MACE-MPA-0 (machine-learned potential) predicts that Cs4Pd2SeTe3 (Pm) has a volume of 38.1 Å³/atom.
PBEsol predicts that Ba3Bi4Sc2 (C2/m) (-0.75% (100) biaxial strain) (remark: doubtful: the gap is so narrow that the bands may be inverted) has a hole mass (harmonic mean over directions) of 0.435 m_e.
PET-OMat-S (machine-learned potential) gives Al7CoCu6 (P2/m) (+0.75% (001) biaxial strain) a volume of 13.0 Å³/atom.
PBEsol gives Co4Ag3Al (Cm) (spins ferromagnetic) a computed band gap of 0.00 eV.
r²SCAN gives Cs2F4O2Pu (C2/m) a largest spin moment on one atom of 2.251 μB.
r²SCAN predicts that Mo2NiPt (Pmm2) (at 2 GPa) has a density of states within about 0.2 eV of the Fermi level of 0.761 states/eV per atom and a mean Fermi velocity of 3.489 10⁵ m/s.
PET-MAD-S 1.6 (machine-learned potential) predicts that gold (P6/mmm) has a volume of 19.0 Å³/atom. Experiment gives Au (Fm-3m) a volume of 16.96 Å³/atom (diffraction).
HISS predicts that ScPt5Sb (P4/mmm) has a density of states within about 0.2 eV of the Fermi level of 0.088 states/eV per atom.
r²SCAN gives Cr2CoB2 (Immm) an energy of formation of -0.24 eV/atom.
PET-OMat-S (machine-learned potential) gives Ag4RuSc5 (P4/mmm) (remark: without LO-TO splitting) a top optical phonon of 287 cm-1.
r²SCAN predicts that P4SY5 (Immm) (remark: without LO-TO splitting) has a top optical phonon of 311 cm-1.
PBEsol gives CIn2S (I-42d) (ε_[110] = +4.5%, uniaxial) a computed smallest direct gap of 0.469 eV.